Calculated properties

## Ti3Cu (space group P4/mmm)
r2SCAN+rVV10 results
average volume per atom: 15.5 Å3/atom
experiment: volume 15.53 Å³/atom (diffraction)

## CrBr2 (space group P42/mnm)
PBEsol results
remark: doubtful: it relaxed to a cell whose proportions differ from the given one's by over 8%
average volume per atom: 25.0 Å3/atom

## Pt2CuAl (space group Pmmm)
HSEsol results
average volume per atom: 13.4 Å3/atom

## Ca3AlO (space group Pm-3m)
PBEsol results
average volume per atom: 22.0 Å3/atom

## tetragonal Ga2Ir2Fe2TiZr (space group P-4m2, #115)
r2SCAN results
average volume per atom: 14.0 Å3/atom

## monoclinic La5As3PSb (space group Cm, #8)
MACE-MPA-0 (machine-learned potential) results
average volume per atom: 30.4 Å3/atom

## rutile vanadium(IV) oxide
MACE-MPA-0 (machine-learned potential) results
average volume per atom: 10.3 Å3/atom
experiment: volume 9.77 Å³/atom (diffraction)

## tetragonal MnGe2 (space group I4/mcm, #140)
r2SCAN+rVV10 results
average volume per atom: 14.8 Å3/atom

## monoclinic Ru6Ta5Zr (space group P2/m, #10)
r2SCAN results
average volume per atom: 15.9 Å3/atom

## orthorhombic Ni3MnTe2Se2 (space group Cmm2, #35)
MACE-MPA-0 (machine-learned potential) results
average volume per atom: 21.1 Å3/atom

## monoclinic InZnLa (space group C2/m, #12)
r2SCAN+D3(BJ) results
average volume per atom: 24.9 Å3/atom

## orthorhombic MoW3Ta (space group Fmm2, #42)
HSE06 results
average volume per atom: 16.1 Å3/atom

## monoclinic SnGe4STe2Se2 (space group Pm, #6)
PBEsol results
average volume per atom: 24.3 Å3/atom

## monoclinic CuRh5 (space group C2/m, #12)
r2SCAN results
average volume per atom: 13.4 Å3/atom

## monoclinic Sc4STe5 (space group C2/m, #12)
r2SCAN results
average volume per atom: 28.2 Å3/atom

## double perovskite BiLuSr2O6
MACE-MPA-0 (machine-learned potential) results
average volume per atom: 14.9 Å3/atom

## SrSbO2Cl (space group P21/m)
r2SCAN+rVV10 results
average volume per atom: 20.9 Å3/atom

## Cs2GeI4 (space group I4/mmm)
PBEsol results
average volume per atom: 45.2 Å3/atom

## tetragonal Au4Ca5Ge (space group P4/mmm, #123)
PBEsol results
average volume per atom: 22.8 Å3/atom

## InAuAs2 (space group P-1)
PET-MAD-S 1.6 (machine-learned potential) results
remark: doubtful: it relaxed to a cell whose proportions differ from the given one's by over 8%
average volume per atom: 22.6 Å3/atom

## Pd4Bi3 (space group I4/mmm)
r2SCAN results
average volume per atom: 20.1 Å3/atom

## tetragonal In6PtCa (space group P4/mmm, #123)
r2SCAN results
average volume per atom: 25.4 Å3/atom

## monoclinic Bi3In3Te5Se (space group Cm, #8)
PBEsol results
average volume per atom: 32.3 Å3/atom

## triclinic In4Ag4Te3Se5 (space group P1, #1)
r2SCAN results
average volume per atom: 30.2 Å3/atom

## Cu2GeSe3 (space group Cmc21)
SevenNet-l3i5 (machine-learned potential) results
average volume per atom: 22.2 Å3/atom
experiment: Cu2GeSe3 (Cc): volume 21.48 Å³/atom (293 K, diffraction)

## cubic Hg4PoTe3 (space group Pm-3m, #221)
HSE06 results
average volume per atom: 28.6 Å3/atom

## Ta3MoW2Al2 (space group I4mm)
optB88-vdW results
average volume per atom: 16.7 Å3/atom

## monoclinic Ti8Si2C3N (space group Cm, #8)
PET-OMAD-S (machine-learned potential) results
average volume per atom: 12.3 Å3/atom

## tetragonal WTiN (space group I4_1md, #109)
PBEsol results
average volume per atom: 11.7 Å3/atom

## Ba4Sr4SiGe3 (space group P-43m)
HSE06 results
average volume per atom: 40.7 Å3/atom

## monoclinic Co8Fe (space group C2/m, #12)
PBEsol results
average volume per atom: 10.5 Å3/atom

## tetragonal Ir4Cr (space group I4/m, #87)
PBEsol results
average volume per atom: 13.5 Å3/atom